With PET-OMat-S (machine-learned potential), we obtain for Ni6SiTe2 (space group I4mm) an elastic constant C44 of 57.39 GPa, a Poisson's ratio (Hill average) of 0.335, a longitudinal speed of sound in a polycrystal of 4.637 km/s, a transverse speed of sound in a polycrystal of 2.308 km/s and an elastic Debye temperature of 317.1 K. With SevenNet-l3i5 (machine-learned potential), we obtain for Ag2Cu8TaY (space group R3m) an elastic constant C44 of 32.65 GPa, a Poisson's ratio (Hill average) of 0.371, a longitudinal speed of sound in a polycrystal of 4.329 km/s, a transverse speed of sound in a polycrystal of 1.957 km/s and an elastic Debye temperature of 270.5 K. With SevenNet-l3i5 (machine-learned potential), we obtain for CdMnTe2 (space group R3m) (remark: not the ground state) an elastic constant C44 of 10.45 GPa, a Poisson's ratio (Hill average) of 0.366, a longitudinal speed of sound in a polycrystal of 3.207 km/s, a transverse speed of sound in a polycrystal of 1.474 km/s and an elastic Debye temperature of 152.4 K. Calculations on AlGaSe3 (space group R-3c) with MACE-MPA-0 (machine-learned potential) yield an elastic constant C44 of 13.53 GPa. With SevenNet-0 (machine-learned potential), we obtain for trigonal Te (space group P3121) (remark: doubtful: it relaxed to a cell whose proportions differ from the given one's by over 8%) an elastic constant C44 of 5.96 GPa, a Poisson's ratio (Hill average) of 0.056, a longitudinal speed of sound in a polycrystal of 1.059 km/s, a transverse speed of sound in a polycrystal of 0.727 km/s and an elastic Debye temperature of 73.41 K. Experimentally, it has a C44 of 30.94 GPa (single crystal), a Poisson's ratio of 0.33 (hexagonal), a longitudinal speed of sound of 2610 m/s, a transverse speed of sound of 1.41 km/s (polycrystal, 98% dense, ultrasonic pulse-echo) and a Debye temperature of 153 K (low temperature limit). Calculations on Cr3Mn3Pt2 (space group P-6m2) with MACE-MPA-0 (machine-learned potential) yield an elastic constant C44 of 60.16 GPa, a Poisson's ratio (Hill average) of 0.206, a longitudinal speed of sound in a polycrystal of 4.145 km/s, a transverse speed of sound in a polycrystal of 2.521 km/s and an elastic Debye temperature of 350.7 K. Calculations on Au with DFT (PBE) yield an elastic constant C44 of 40.60 GPa, a Poisson's ratio (Hill average) of 0.433, a longitudinal speed of sound in a polycrystal of 3.041 km/s, a transverse speed of sound in a polycrystal of 1.042 km/s and an elastic Debye temperature of 134.2 K. As measured, it has a C44 of 42 GPa (fcc), a Poisson's ratio of 0.44 (polycrystal, 295 K), a longitudinal speed of sound of 3240 m/s (293 K, hard-drawn), a transverse speed of sound of 1200 m/s (293 K, hard drawn) and a Debye temperature of 165 K (fcc, 0 K, calorimetric). Calculations on Ti4CN3 (space group P4/mmm) with PET-OMAD-S (machine-learned potential) yield an elastic constant C44 of 145.2 GPa, a Poisson's ratio (Hill average) of 0.234, a longitudinal speed of sound in a polycrystal of 9.645 km/s, a transverse speed of sound in a polycrystal of 5.681 km/s and an elastic Debye temperature of 887.7 K. With PET-OMat-S+D3(BJ) (machine-learned potential), we obtain for Mo4SSe4Te3 (space group P3m1) an elastic constant C44 of 16.80 GPa and a Poisson's ratio (Hill average) of 0.253. Calculations on AsK3 (space group P63/mmc) with DFT (LDA) yield an elastic constant C44 of 6.70 GPa, a Poisson's ratio (Hill average) of 0.286, a longitudinal speed of sound in a polycrystal of 3.618 km/s, a transverse speed of sound in a polycrystal of 1.979 km/s and an elastic Debye temperature of 203.4 K. Calculations on Co12MoNb3 (space group P4/mmm) with SevenNet-0 (machine-learned potential) yield an elastic constant C44 of 76.33 GPa. Calculations on CdHgZnSe3 (space group P3m1) with Stillinger-Weber (force field) yield an elastic constant C44 of 21.20 GPa, a Poisson's ratio (Hill average) of 0.306, a longitudinal speed of sound in a polycrystal of 3.738 km/s, a transverse speed of sound in a polycrystal of 1.975 km/s and an elastic Debye temperature of 221.8 K.